Calculated properties

At the HSE06 hybrid DFT level, a neutral O-site vacancy (next to 1 Ca, 3 O and 3 Rh) in calcium rhodium silver oxide (Ca2Rh3AgO8) (R3m) (56-atom cell) shows a calculated largest E_g near the Fermi energy of 1.165 eV and a calculated ε(lowest unoccupied) − ε(highest occupied) of 0.481 eV. According to HSE06 hybrid DFT, a Sb substitutional on Te (site 1 of 3) in Cd8SSe2Te5 (Pmm2) (1 in 10) (remark: doubtful) has a calculated largest E_g near the Fermi energy of 0.735 eV. At the HSE06 hybrid DFT level, a Si substitutional on Sb in cadmium antimonide (CdSb2) (I4122) (1 in 16) shows a calculated largest E_g near the Fermi energy of 0.425 eV and a calculated ε(lowest unoccupied) − ε(highest occupied) of 0.000 eV. Experimentally, MgGeN2 (Pna21) has a band gap of 4.28 eV (film, optical transmittance). According to MS2, a Be substitutional on Ge in orthorhombic MgGeN2 (Pna21) (1 in 8) has a calculated largest E_g near the Fermi energy of 2.276 eV and a calculated ε(lowest unoccupied) − ε(highest occupied) of 0.402 eV. Measurements on undoped CdS (zincblende, F-43m) find a band gap of 2.4 eV (300 K, direct). According to HSE06 hybrid DFT, a Cr substitutional on Cd in zinc-blende CdS (1 in 16) (remark: doubtful: differences from other cells or methods may come from unequal k-meshes, smearings or other settings) has a calculated largest E_g near the Fermi energy of 1.094 eV and a calculated ε(lowest unoccupied) − ε(highest occupied) of 1.094 eV. According to HSE03, an Al substitutional on In (site 6 of 6) in indium gallium arsenide (In6GaAs7) (Cm) (1 in 18) has a calculated largest E_g near the Fermi energy of 0.250 eV and a calculated ε(lowest unoccupied) − ε(highest occupied) of 0.250 eV. At the DD-RSH-CAM level, a neutral Sr interstitial in RaSrBr4 (R-3m) (24-atom cell) shows a calculated largest E_g near the Fermi energy of 5.208 eV, a net spin magnetisation per cell of 2 Bohr magnetons and a largest on-site spin moment of 0.171 Bohr magnetons. In the lab, CuInSe2 (I-42d) shows a band gap of 1.0 eV (chalcopyrite, 298 K). At the revM06 level, chalcopyrite CuInSe2 (I-42d) shows a calculated largest E_g near the Fermi energy of 2.346 eV and a calculated ε(lowest unoccupied) − ε(highest occupied) of 2.346 eV. According to r2SCAN meta-GGA, cadmium mercury zinc telluride (CdHg2ZnTe4) (P-42m) has a calculated largest E_g near the Fermi energy of 0.378 eV and a calculated ε(lowest unoccupied) − ε(highest occupied) of 0.378 eV. According to HSE06 hybrid DFT, a Ge substitutional on P (site 1 of 2) in Ga5P3Sb2 (Imm2) (1 in 9) has a calculated largest E_g near the Fermi energy of 0.761 eV and a calculated ε(lowest unoccupied) − ε(highest occupied) of 0.000 eV. According to r2SCAN meta-GGA, Zr substituting for Sn in Cd2SnO4 (Pbam) (1 in 4) has a calculated largest E_g near the Fermi energy of 1.425 eV and a calculated ε(lowest unoccupied) − ε(highest occupied) of 1.425 eV. According to r2SCAN meta-GGA, Se substituting for P in GaBP2 (P-4m2) (1 in 16) has a calculated largest E_g near the Fermi energy of 0.596 eV and a calculated ε(lowest unoccupied) − ε(highest occupied) of 0.000 eV. In the lab, MgCu2SiS4 (Pmn21) shows a band gap of 3.2 eV (orthorhombic). According to PBEsol+U, wurtzite-stannite MgCu2SiS4 has a calculated largest E_g near the Fermi energy of 2.202 eV and a calculated ε(lowest unoccupied) − ε(highest occupied) of 2.202 eV. At the HSE06 hybrid DFT level, a neutral S-on-Sn antisite in lead tin sulfide (Pb3SnS4) (P-1) (32-atom cell) shows a calculated largest E_g near the Fermi energy of 1.103 eV and a calculated ε(lowest unoccupied) − ε(highest occupied) of 1.103 eV. According to MS0, a neutral Ga-on-In antisite in InGa3P2As2 (P-4m2) (32-atom cell) has a calculated largest E_g near the Fermi energy of 1.043 eV and a calculated ε(lowest unoccupied) − ε(highest occupied) of 1.043 eV. Experiment gives In2Ge2O7 (C2/m) a band gap of 4.43 eV. At the HSE06 hybrid DFT level, thortveitite-type In2Ge2O7 (C2/m) shows a calculated largest E_g near the Fermi energy of 3.888 eV and a calculated ε(lowest unoccupied) − ε(highest occupied) of 3.888 eV.